First-principles data

* B3 silver bromide: PBE+D3(BJ) bulk elastic modulus 32 GPa [lab value: AgBr (Fm-3m): bulk modulus = 40.5 GPa]
* ordered SbTe$_{0.5}$Se$_{0.5}$ in P3m1: PBE+D3(BJ) formation energy from the elements -0.17 eV per atom
* D023 hafnium trialuminide: r²SCAN density of states within about 0.2 eV of the Fermi energy 0.272 states/eV per atom, melting temperature T$_m$ 1790 K [lab value: melting point = 1863 K (assessed phase diagram)]
* AlBNAs in R3m, biaxially strained by -0.75% in the (10$\bar{1}$0) plane: HSE06@PBE calculated bandgap 0.90 eV
* Sr3Si2As4 in C2/c: PBEsol effective mass of electrons 0.41 mₑ
* LaRu$_3$Si$_2$ in P6/mmm, biaxially strained by +1.5% in the (0001) plane: PBEsol (remark: doubtful) mean in-plane stress σ$_∥$ (positive = tensile) 1.493 GPa
* Ba$_3$ZrTi$_2$O$_9$ in P4mm, uniaxially strained by +1% along [100]: MACE-MPA-0 (machine-learned potential) ΔE vs. the undeformed cell 0.775 meV atom⁻¹, uniaxial stress (tension positive) 1.794 GPa
* Ta5NbC6 in P-6, on the lattice of Ta5NbN6: PBE mean nearest-neighbour distance 2.134 Å, mean distance between the carbon site and the 5 closest atoms 2.151 Å
* NbHfBa2O6 in No. 123, strained +2.25% in shear between [001] and [110]: MACE-MPA-0 (machine-learned potential) ΔE vs. the undeformed cell 1.564 meV atom⁻¹, σ$_{shear}$ 1.531 GPa
* CuAu-I Ga$_{0.5}$Al$_{0.5}$As, uniaxially strained by -1.5% along [100]: PBE+D3(BJ) directional harmonic mean hole mass ⟨1/m$_h$*⟩⁻¹ 0.176 mₑ
* Ba$_3$HfTi$_2$O$_9$ in P4mm, uniaxially strained by -1% along [001]: r2SCANh calculated min. direct gap 3.132 eV
* V$_4$CN$_3$ in P3m1: r²SCAN lattice parameter along the a axis 3.040 Å, unit-cell edge length c 10.80 Å, ρ 4.950 g/cm³, mean nearest-neighbour distance 1.884 Å, shortest C–X distance (X in the first shell) 1.906 Å, maximum first-shell C–neighbour separation r$_{max}$ 1.931 Å
* KS in P-62m: PBEsol ε$_s$ 5.8
* L12 AgAu3 in Pm-3m: r²SCAN density of states within about 0.2 eV of the Fermi energy 0.258 states/eV per atom, mean magnitude of the group velocity on the Fermi surface 10.73 10⁵ m/s
* LiMg in P4/mmm: PET-MAD-S 1.6 (machine-learned potential) (remark: doubtful) bulk elastic modulus 26 GPa
* ordered Sc$_{0.5}$In$_{0.5}$N in R$\bar{3}$m, (0001) biaxial strain, ε$_∥$ = +1.5%, ε$_⊥$ = 0: PBEsol (remark: without LO-TO splitting) ω$_{max}$(Γ) 556 cm⁻¹